Simulation summary

Task: estimate the DFT (PBEsol) result for BaSrHfTiO6 (F-43m).
Answer: ΔH_f -3.4 eV per atom

Q: What does EAM (force field) give for intermetallic Mo3Ni (Pm-3m)?
A: The softest optical mode frequency at q = 0 (negative if unstable) is 127.1 1/cm.

Q: What does DFT (PBEsol) give for HfTi2SiO8 (Pmmm) (pressure: 7.5 GPa)?
A: The calculated E_g (direct) is 1.321 eV.

Task: estimate the PET-OMAD-S (machine-learned potential) result for In2AlAs3 (indium aluminum arsenide) (I-4m2).
Answer: arithmetic mean of the Voigt and Reuss shear moduli 27.42 GPa, Hill-averaged Young's modulus 71.00 GPa, single-crystal elastic constant C11 100.6 GPa, single-crystal elastic constant C12 27.39 GPa, single-crystal elastic constant C13 45.61 GPa and single-crystal elastic constant C33 79.91 GPa

Task: estimate the SevenNet-0 (machine-learned potential) result for HfNbCN (P4/mmm) (+1.5% biaxial strain parallel to (001), zero out-of-plane strain) (remark: without LO-TO splitting).
Answer: highest Γ-point phonon frequency 453 1/cm

Task: estimate the PET-MAD-S 1.6+D3(BJ) (machine-learned potential) result for α-cesium lead iodide (Pm-3m).
Answer: mean atomic volume 50 Å³ per atom
Experimentally, CsPbI3 (Pnma) has a volume of 47.46 Å³/atom (295 K, diffraction).

Task: estimate the DFT (PBE) result for Cd2STe (R3m) ([1-100] axis strained uniaxially by +2%).
Answer: mean atomic volume 32 Å³ per atom

Q: What does DFT (r2SCAN) give for LiSrTiH6 (lithium strontium titanium hydride) (F-43m)?
A: The net magnetic moment μ is 0.1 μ_B/atom.

Task: estimate the DFT (PBE) result for Bi2O2Te (bismuth oxytelluride) (I4/mmm).
Answer: incompressibility 70 GPa

Task: estimate the PBE+U result for Li2Ni3SbO8 (R-3m).
Answer: density of states within about 0.4 eV of the Fermi energy 0.301 states/eV per atom, electron spin polarization in an energy window around E_F 99.99 % and maximum spin magnetic moment on a single atom 1.324 μB

Q: What does DFT (PBEsol) give for InAlN2 (indium aluminum nitride) (P4/mmm)?
A: The calculated E_g (direct) is 2.451 eV.
When Al0.5In0.5N (alloy, wurtzite, P63mc) is measured, the optical gap is 2.56 eV (film, sputtered on sapphire, degenerate n-type 10^20-10^21 cm-3, Burstein-Moss shifted).

Task: estimate the DFT (r2SCAN) result for luzonite Ga3AlAs4 (-1.2% equibiaxial strain in (001)).
Answer: crystallographic density D_x 4.920 g/cm^3, mean nearest-neighbour (NN) spacing 2.447 Å, shortest Ga–neighbor distance in the first coordination shell 2.450 Å, distance from gallium to the furthest atom in its first coordination sphere 2.451 Å and strain perpendicular to the (001) plane 1.074 %

Task: estimate the PET-OMAD-S (machine-learned potential) result for CaHfTa2O8 (calcium hafnium tantalum oxide) (P2) ([001] axis strained uniaxially by -1.6%).
Answer: mean atomic volume 12 Å³ per atom

Q: What does DFT (PBE) give for an isolated sheet of Sb2SeTe2 (in-plane strain: +0.5%, biaxial)?
A: The softest optical mode frequency at q = 0 (negative if unstable) is 45.53 1/cm.

Q: What does DFT (PBEsol) give for Sc2AlP3 (P-6m2) (on the lattice of Sc2AlAs3)?
A: The mean nearest-neighbour (NN) spacing is 2.692 Å and the mean distance between the phosphorus site and the 6 closest atoms is 2.703 Å.

Q: What does DFT (r2SCAN) give for Ga8P3As5 (P2)?
A: The a is 7.899 Å, the length of lattice vector b is 5.582 Å, the cell length c is 8.825 Å, the crystallographic density D_x is 4.892 g/cm^3, the mean nearest-neighbour (NN) spacing is 2.397 Å and the lattice parameter β (conventional cell) is 116.5 °.

Task: estimate the DFT (r2SCAN) result for PbAl2HfO6 (lead aluminum hafnium oxide) (P4/mmm) (pressure: 6 GPa).
Answer: hole effective mass m_h* harmonically averaged over directions 0.461 m_0

Task: estimate the SevenNet-0+D3(BJ) (machine-learned potential) result for CuAgCl2 (copper silver chloride) (P-4m2) (remark: without LO-TO splitting).
Answer: highest Γ-point phonon frequency 235 1/cm

Task: estimate the MACE-MPA-0+D3(BJ) (machine-learned potential) result for marcasite-type ruthenium diphosphide ([100] axis strained uniaxially by +3%).
Answer: mean atomic volume 14 Å³ per atom
Measurements on unstrained RuP2 (Pnnm) find a volume of 14.42 Å³/atom (diffraction).

Task: estimate the DFT (LDA) result for SnGe3 (tin germanide) (P3m1) ([0001] axis strained uniaxially by -1.2%).
Answer: mean atomic volume 25 Å³ per atom

Q: What does DFT (PBE) give for GeC5Si2 (Cm)?
A: The mean atomic volume is 10 Å³ per atom.

Q: What does DFT (PBEsol) give for AuIn4 (C2/m) (+1.6% uniaxial strain along [010])?
A: The distance from gold to the furthest atom in its first coordination sphere is 2.804 Å and the mean transverse strain ε_trans is -0.601 %.

Q: What does PBEsol+SOC give for NaMgAs (sodium magnesium arsenide) (P4/nmm) ([100] axis strained by -1.5%, remaining dimensions unchanged)?
A: The calculated VBM–CBM gap is 0.9 eV.

Q: What does DFT (PBE) give for YScAlN3 (yttrium scandium aluminum nitride) (Amm2)?
A: The calculated E_g (direct) is 0.412 eV.